{"formula": "Mn", "sg": "P63/mmc", "case": "(0001) surface plane, film thickness 4.0 Å", "lab value": "bulk Mn (P4132): band gap 0 eV (a metal, no gap)", "xc": "WC", "theoretical bandgap [eV]": 0.00}